Simulation summary

Crystal, Symmetry, System, Functional, Volume [Å³ per atom], lab value
WC-type NbN, P-6m2, -0.75% biaxial strain in the (11-20) plane, SevenNet-l3i5 (machine-learned potential), 11.0, unstrained NbN (P-6m2): volume = 10.44 Å³/atom (diffraction)
YSc₂In₂N₅, Cmcm, -, DFT-PBEsol, 12.4, -
titanium orthosilicate, C2, +1.5% biaxial strain in the (001) plane, PET-OMat-S (machine-learned potential), 21.2, -
ZrTi₃Si₂Ge₂, Pm, at 8 GPa, CHGNet 0.3.0 (machine-learned potential), 15.4, -
Cs2Au2Br5I, Fmm2, -, PBE+D3, 36.3, -
SnSi6C7, R3m, -2% biaxial strain in the (0001) plane, DFT (r2SCAN), 10.7, -
Ga₆AlP₇, R3m, -, DFT-PBE, 20.9, -
cuprous aluminate, P4mm, -, DFT-PBEsol, 10.5, CuAlO2 (R-3m): volume = 10.04 Å³/atom (diffraction)
Mg4Se3S, Pm-3m, -, DFT (LDA), 19.5, -
YFeAl, Amm2, -, DFT-PBE, 18.1, -
GaAl₃B₂N₆, Cm, -, r2SCAN+rVV10, 11.0, -
Ga₄AlP₅, R3m, -1.5% biaxial strain in the (0001) plane, DFT (LDA), 19.3, -
Na₄FeO₃, Cc, no spin, DFT (r2SCAN), 14.3, Na4FeO3 (Cc): volume = 14.99 Å³/atom (diffraction)
CdHgZn₂S₄, P3m1, +3% biaxial strain in the (0001) plane, DFT-PBEsol, 22.9, -
YGa₃, Pm3̄m, -, DFT-PBEsol, 18.6, -
TiTaO4, P-4m2, -, DFT (r2SCAN), 10.3, -